At the PET-OMat-S (machine-learned potential) level, In3PAsSb (P3m1) shows an elastic stiffness coefficient c44 of 18.45 GPa, a Poisson's ratio (Hill) of 0.295, a hardness (Vickers, empirical estimate) of 3.182 GPa, a longitudinal acoustic velocity (polycrystalline average) of 3.756 km/s, a transverse wave speed cT in a polycrystalline solid of 2.024 km/s and a Debye temperature from elastic constants of 214.7 K.

At the PET-OMat-S (machine-learned potential) level, trigonal CdAs₂O₆ (#162) shows an elastic stiffness coefficient c44 of 36.64 GPa, a Poisson's ratio (Hill) of 0.299, a longitudinal acoustic velocity (polycrystalline average) of 6.028 km/s, a transverse wave speed cT in a polycrystalline solid of 3.227 km/s and a Debye temperature from elastic constants of 473.4 K.

At the LDA level, Ir shows an elastic stiffness coefficient c44 of 288.6 GPa, a Poisson's ratio (Hill) of 0.247, a longitudinal acoustic velocity (polycrystalline average) of 5.676 km/s, a transverse wave speed cT in a polycrystalline solid of 3.290 km/s and a Debye temperature from elastic constants of 451.3 K. In the lab, it shows a C44 of 270 GPa (0 K), a Poisson's ratio of 0.262 (A1 (fcc)), a longitudinal speed of sound of 5380 m/s, or 5.38 km/s (fcc, 293 K), a transverse speed of sound of 3050 m/s, or 3.05 km/s (fcc) and a Debye temperature of 425 K (A1).

According to LDA, hexagonal MoSnS₄ (#187) (remark: doubtful: the cell is unstable against strain in DFT) has an elastic stiffness coefficient c44 of 5.84 GPa and a Poisson's ratio (Hill) of 0.315.